HfTiSi2O8 (I-4m2) by PBE => hole effective mass m_h* harmonically averaged over directions 2.263 mₑ
MgZnO2 (Pmn21), +1% uniaxial strain along [010] by PBE => strain energy 0.244 meV atom⁻¹, σ (uniaxial, tension positive) 0.698 GPa
B2 HfRu (Pm-3m) by LDA => cell parameter a 3.180 Å, mass density 14.43 g/cc, average nearest-neighbor distance 2.754 Å [measured: a = 3.225 Å (diffraction)]
Sc5InN6 (Cmmm), -1% biaxial strain in the (100) plane by SevenNet-l3i5 (machine-learned potential) => mean atomic volume 11.6 Å3/atom
Ga2PN (P-4m2) by PBE (remark: without LO-TO splitting) => highest-frequency Γ mode without LO–TO splitting 475 cm^-1
spinel CdY2S4 (Fd-3m) by SCAN => calculated bandgap 1.55 eV
CrTaNb4N6 (P3m1), on the lattice of TiTaNb4N6 by PBE => magnetic moment per atom 0.06 μB/atom
In2CO (P4/mmm), -1% biaxial strain in the (001) plane by PBE => cell parameter a 3.405 Å, c-axis lattice parameter 4.684 Å, mass density 7.879 g/cc, average nearest-neighbor distance 2.342 Å, minimum first-shell distance around C 2.342 Å, first-shell C bond distance (max.) 2.407 Å
Sn4SiGe3 (Pm) by MACE-MPA-0 (machine-learned potential) => E_f 0.08 eV atom⁻¹
ScYN2 (C2/m) by PBEsol => average nearest-neighbor distance at the 6-coordinate Y site 2.364 Å
InSbNP (P3m1), +2% biaxial strain in the (0001) plane by PBE+D3(BJ) => mean atomic volume 23.1 Å3/atom
MgZn2O3 (P3m1), -3% biaxial strain in the (0001) plane, other dimensions held by rigid-ion Morse (force field) => lowest optical-branch frequency at the BZ center (negative for an imaginary mode) 48.44 cm^-1